SrV3O7 (space group Pmmn) was studied in vdW-DF, where its calculated widest gap in the density of states around E$_F$ equals 0.910 eV and its calculated ε(lowest unoccupied) − ε(highest occupied) equals 0.910 eV. ScInN$_2$ (space group #15) was studied in LDA, where its calculated widest gap in the density of states around E$_F$ equals 1.638 eV and its calculated ε(lowest unoccupied) − ε(highest occupied) equals 1.638 eV. Within HSE12s, monoclinic In$_2$Ge$_2$O$_7$ is found to have a calculated widest gap in the density of states around E$_F$ of 4.231 eV and a calculated ε(lowest unoccupied) − ε(highest occupied) of 4.231 eV. Measurements on it find a band gap of 4.43 eV. Within ωB97X, TiRuZn (space group #107) is found to have a calculated widest gap in the density of states around E$_F$ of 4.515 eV and a calculated ε(lowest unoccupied) − ε(highest occupied) of 4.515 eV. Within BEEF-vdW, KNa$_4$CuO$_2$Se (space group #123) is found to have a calculated widest gap in the density of states around E$_F$ of 1.462 eV and a calculated ε(lowest unoccupied) − ε(highest occupied) of 1.462 eV. Sr$_2$ZnTeO$_6$ (space group #12) was studied in revM11, where its calculated widest gap in the density of states around E$_F$ equals 8.976 eV and its calculated ε(lowest unoccupied) − ε(highest occupied) equals 8.976 eV. In the lab, it shows a band gap of 4.14 eV (powder, 298 K, diffuse reflectance). Within AM05, zinc incorporated on the gold sublattice (Zn$_{Au}$) (4-fold site) in FrAuCl$_3$ (space group #139) (1 in 8) (remark: doubtful: the moment doesn't fit the electron count, so bands are partly filled on this k-mesh) is found to have a calculated widest gap in the density of states around E$_F$ of 1.344 eV and a calculated ε(lowest unoccupied) − ε(highest occupied) of 0.000 eV. Within vdW-DF3-opt2, Al6PAs3Sb2 (space group P3m1) is found to have a calculated widest gap in the density of states around E$_F$ of 0.467 eV and a calculated ε(lowest unoccupied) − ε(highest occupied) of 0.467 eV. A neutral lead-on-tin antisite defect (Pb$_{Sn}$) in MgPbSnS$_3$ (space group #156) (24-atom cell) was studied in HSE06, where its calculated widest gap in the density of states around E$_F$ equals 0.630 eV and its calculated ε(lowest unoccupied) − ε(highest occupied) equals 0.630 eV. Silicon incorporated on the indium sublattice (Si$_{In}$) in Mg$_2$AgInTe$_4$ (space group #121) (1 in 4) was studied in HSE06, where its calculated widest gap in the density of states around E$_F$ equals 1.352 eV and its calculated ε(lowest unoccupied) − ε(highest occupied) equals 0.000 eV. Ruthenium incorporated on the iron sublattice (Ru$_{Fe}$) in LiLa$_2$FeO$_6$ (space group #148) (1 in 4) was studied in r2SCAN (remark: not the ground state), where its calculated widest gap in the density of states around E$_F$ equals 0.855 eV and its calculated ε(lowest unoccupied) − ε(highest occupied) equals 0.855 eV. Within SOGGA11, chalcopyrite CuGaTe2 (space group I-42d) is found to have a calculated widest gap in the density of states around E$_F$ of 0.669 eV and a calculated ε(lowest unoccupied) − ε(highest occupied) of 0.669 eV. In the lab, it shows a band gap of 1.24 eV (chalcopyrite). Selenium incorporated on the bromine sublattice (Se$_{Br}$) in NaCaClBr$_2$ (space group #63) (1 in 12) was studied in HSE06, where its calculated widest gap in the density of states around E$_F$ equals 2.620 eV, its calculated ε(lowest unoccupied) − ε(highest occupied) equals 2.283 eV, its net spin magnetisation per cell equals 1 μ_B and its largest atomic spin magnetic moment equals 0.711 μ_B. Within r2SCAN, zinc incorporated on the niobium sublattice (Zn$_{Nb}$) in ilmenite LiNbO$_3$ (12.5% Zn) is found to have a calculated widest gap in the density of states around E$_F$ of 3.112 eV and a calculated ε(lowest unoccupied) − ε(highest occupied) of 0.396 eV. As measured, undoped LiNbO3 (R3c) has an optical gap of 3.78 eV (single crystal, indirect, non-reduced crystal, optical absorption). Within HISS, HfZrPtS$_6$ (space group #156) is found to have a calculated widest gap in the density of states around E$_F$ of 1.577 eV and a calculated ε(lowest unoccupied) − ε(highest occupied) of 1.577 eV. Within HSE06, palladium incorporated on the antimony sublattice (Pd$_{Sb}$) in chalcostibite CuSbS$_2$ (space group #62) (1 in 8) is found to have a calculated widest gap in the density of states around E$_F$ of 0.544 eV and a calculated ε(lowest unoccupied) − ε(highest occupied) of 0.000 eV. In experiments on CuSbS2 (Pnma), the band gap is 1.5 eV (direct, p-type).